Simulation summary

compound & space group & system & lab value & functional & remark & result \\
\hline
KCs$_2$HTe$_2$O$_8$ & C2/m & - & - & r2SCAN & - & electron effective mass 0.62 m_e \\
PbGe$_3$ & P$\bar{4}$m2 & on the lattice of SnGe3 & - & PET-OMat-S (machine-learned potential) & - & lowest optical phonon at the zone centre (negative if imaginary) 31.21 cm⁻¹ \\
SrCrF6 & Fm-3m & - & SrCrF6 (R-3m): volume 12.52 Å³/atom (diffraction) & PBEsol & - & volume 18.7 Å³/atom \\
cubic cadmium(II) sulfide & F$\bar{4}$3m & +2% uniaxial strain along [110] & unstrained CdS (P63mc): hole mass 0.8 m_e (300 K) & mTASK & - & hole mass (harmonic mean over directions) 0.448 m_e \\
NiRu$_3$ & P4/mmm & - & - & LDA & - & volume 12.4 Å³/atom \\
SnNi$_3$ & P6$_3$/mmc & +2% uniaxial strain along [0001], other dimensions held & - & r2SCAN & - & mean distance to the nearest neighbour 2.543 Å; shortest distance from Ni to its first shell of neighbours 2.516 Å; longest distance from Ni to its first shell of neighbours 2.734 Å \\
Sn$_7$Co$_2$Ca & I4/mmm & - & - & HSE06 & - & volume 21.8 Å³/atom \\
Cu$_2$AgI$_4$ & P$\bar{4}$2m & +1% biaxial strain in the (110) plane & - & optB86b-vdW & - & density of states within about 0.2 eV of the Fermi level 0.790 states/eV per atom \\
MnBa$_2$S$_3$ & Pnma & - & ordered moment 3.38 μB (orthorhombic Pnma, single crystal, for Mn, 4 K, single-crystal neutron diffraction) & r2SCAN+rVV10 & not the ground state & hole mass (harmonic mean over directions) 0.781 m_e; largest spin moment on one atom 4.079 μB \\
HgCaRb$_2$F$_6$ & Fm$\bar{3}$m & - & - & PET-MAD-S 1.6 (machine-learned potential) & - & lowest optical phonon at the zone centre (negative if imaginary) -64.86 cm⁻¹ \\
C$_4$H$_{12}$Br$_4$FeP & F$\bar{4}$3m & - & - & TASK & - & largest spin moment on one atom 3.990 μB \\
pentacene & P$\bar{1}$ & at 2 GPa & C22H14 (P-1) at ambient pressure: volume 9.68 Å³/atom (293 K, diffraction) & r2SCAN+D4 & - & volume 8.2 Å³/atom \\
AuBGeS$_4$ & I$\bar{4}$ & - & - & r2SCAN & - & lowest optical phonon at the zone centre (negative if imaginary) 34.91 cm⁻¹ \\
Pt$_3$Mn & P6$_3$/mmc & on the lattice of MnFe3 & - & PBEsol & doubtful & density of states within about 0.2 eV of the Fermi level 1.145 states/eV per atom \\
Cd$_2$BeSSe$_2$ & Cm & - & - & HSE06 & - & mean distance from the Be site to its 4 nearest neighbours 2.245 Å \\
Co$_2$Ce$_2$SiGeH$_2$ & P4mm & - & - & r2SCAN & - & volume 14.4 Å³/atom \\
strontia & P6$_3$/mmc & +1% biaxial strain in the (11-20) plane & unstrained SrO (Fm-3m): refractive index 1.87 (average index) & PBEsol & - & onset of strong absorption (10 per μm) 3.660 eV; reflectance at 589 nm 13.03 %; refractive index at 589 nm 2.130; extinction coefficient at 589 nm 0.000; refractive index at 193 nm 2.028; extinction coefficient at 193 nm 0.534 \\
BaCu3InS4 & Ama2 & - & - & r2SCAN & - & formation energy -0.91 eV/atom \\
hexagonal gadolinium(III) oxide & - & +1.6% biaxial strain in the (11-20) plane, other dimensions held & - & PBEsol & - & mean distance to the nearest neighbour 2.316 Å; shortest distance from Gd to its first shell of neighbours 2.245 Å; longest distance from Gd to its first shell of neighbours 2.641 Å \\
alpha-alane (aluminium hydride) & - & - & optical gap 3.72 eV (powder, UV-vis diffuse reflectance absorption edge) & GW (G0W0@PBEsol) & - & computed smallest direct gap 4.617 eV \\
Ta$_2$Se$_3$ & P2$_1$/m & - & a = 6.495, b = 3.408, c = 9.206 Å (cell quoted from ICSD 42982, on the paper's own axes), density 10.04 g/cm³ (Mo2S3 type, X-ray density, X-ray diffraction) & r2SCAN & - & lattice constant a 6.613 Å; lattice constant b 3.426 Å; lattice constant c 9.271 Å; density 9.779 g/cm³; mean distance to the nearest neighbour 2.574 Å; β of the conventional cell 104.5 ° \\
In$_2$Ca$_3$O$_6$ & I4/mmm & - & - & r2SCAN & - & hole mass (harmonic mean over directions) 0.906 m_e; median energy of the optical transitions 7.808 eV \\
Sn$_2$MoO$_6$ & P4$_2$/mnm & - & - & PBEsol & doubtful: two programs disagree under PBEsol & extinction coefficient at 589 nm 0.667 \\
GaAs$_5$ & Cc & - & - & r2SCAN+D3(BJ) & - & volume 24.1 Å³/atom \\
Al$_4$Pt$_2$W$_2$Nb & C222 & - & - & LDA & doubtful: the average over energy may be far from the value at the Fermi level itself, and can even change the other way & density of states within about 0.2 eV of the Fermi level 0.720 states/eV per atom \\
sulfur(IV) oxide & Aea2 & - & - & HSE06+D3(BJ) & doubtful: it includes the strain energy of another functional's geometry & formation energy -1.13 eV/atom \\
B$_2$AsP & P$\bar{4}$m2 & - & - & MACE-MPA-0 (machine-learned potential) & - & volume 12.7 Å³/atom \\
Ca$_2$SrTe$_3$ & C2/c & - & - & HSE06 & - & volume 34.2 Å³/atom \\
SnRbCsF$_6$ & P312 & - & - & r2SCAN & - & formation energy -2.96 eV/atom \\
Mo$_6$WNb & P4/mmm & - & - & r2SCAN & - & reflectance at 589 nm 57.87 %; refractive index at 589 nm 3.832; refractive index at 193 nm 0.939 \\
NiAs-type SnIr & P6$_3$/mmc & - & a = 3.988, c = 5.567 Å (NiAs type) & r2SCAN & - & lattice constant a 3.994 Å; lattice constant c 5.642 Å; density 13.25 g/cm³; mean distance to the nearest neighbour 2.703 Å; shortest distance from Ir to its first shell of neighbours 2.703 Å; longest distance from Ir to its first shell of neighbours 2.821 Å \\
PdRbCsC$_2$ & P3m1 & - & - & MACE-MPA-0 (machine-learned potential) & - & volume 27.5 Å³/atom \\